vdW-DF gives InBiCl6 (P312) a calculated band-gap energy of 2.9 eV.

PBE0 gives SrRuZnH$_6$ (R3m) (with the lattice vectors of SrRuCdH$_6$) a calculated band-gap energy of 4.3 eV.

r2SCAN meta-GGA gives NaCdP (F-43m) (with the lattice vectors of NaCdAs) a calculated band-gap energy of 0.3 eV.

DFT (PBEsol) predicts that Sc$_2$SSe$_2$ (Immm) has a calculated band-gap energy of 0.2 eV.

vdW-DF3-opt2 gives CaAl$_2$Sb$_2$ (R-3m) a calculated band-gap energy of 0.0 eV.

LDA (VWN) gives BiNaF6 (R-3) a calculated band-gap energy of 3.0 eV.

vdW-DF gives Cd4MgSe2Te3 (R3m) a calculated band-gap energy of 0.3 eV.

DD-RSH-CAM predicts that MgZnCd$_2$Se$_4$ (Cm) has a calculated band-gap energy of 2.6 eV.

HSE06 hybrid DFT gives Pb$_3$Zn$_2$Se$_2$Te$_3$ (R3m) (with the lattice vectors of Hg$_3$Zn$_2$Se$_2$Te$_3$) a calculated band-gap energy of 0.6 eV.

HSE06 hybrid DFT gives K$_3$RbCl$_4$ (Cmmm) a calculated band-gap energy of 6.3 eV.

AK13 gives chalcopyrite CuBS$_2$ (+4.5% axial strain along [001] at fixed cross-section) a calculated band-gap energy of 2.3 eV. In the lab, unstrained CuBS2 (I-42d) shows a band gap of 3.61 eV (powder, UV-Vis diffuse reflectance).

PBEsol+U gives CeNiAs (P6$_3$/mmc) a calculated band-gap energy of 0.0 eV.

OFR2 predicts that Zr$_3$S$_3$Se$_2$Te (Cm) (biaxial ε$_∥$ = +1.5%, (001) plane) has a calculated band-gap energy of 0.3 eV.

HSE06 hybrid DFT gives Na3Au2Br (P4/mmm) a calculated band-gap energy of 0.0 eV.

HSE06 hybrid DFT gives Si$_2$N$_2$O (Cmc2$_1$) a calculated band-gap energy of 6.6 eV.

HSE06 hybrid DFT gives Hg$_2$AuCu (P4/mmm) a calculated band-gap energy of 0.0 eV.

DFT-LDA gives CaNbO$_3$ (Imma) a calculated band-gap energy of 0.0 eV.

GW (G0W0 from PBEsol) predicts that Y$_2$PbSnO$_6$ (R-3) (with the lattice vectors of La$_2$PbSnO$_6$) has a calculated band-gap energy of 3.9 eV.

HISS+SOC predicts that Ba$_4$BiAsO$_8$ (Cmmm) (uniaxially strained by -1.5% along [100]) has a calculated band-gap energy of 3.1 eV.

GW (G0W0 from r2SCAN) predicts that SrIn$_2$Se$_4$ (I422) has a calculated band-gap energy of 3.0 eV.

HSE06 hybrid DFT predicts that K$_2$NaIrH$_6$ (Fm-3m) (biaxial ε$_∥$ = +0.8%, (110) plane) has a calculated band-gap energy of 3.9 eV.

HSE06 hybrid DFT gives MgRhCuGa (F-43m) (with the lattice vectors of MgRhPdGa) a calculated band-gap energy of 0.0 eV.

DFT-LDA predicts that MgPdO$_3$ (R-3) has a calculated band-gap energy of 1.5 eV.

DFT (PBEsol) predicts that Pb$_3$Ge$_3$S$_2$Se$_2$Te$_2$ (Cm) (with the lattice vectors of Sn$_3$Ge$_3$S$_2$Se$_2$Te$_2$) has a calculated band-gap energy of 0.4 eV.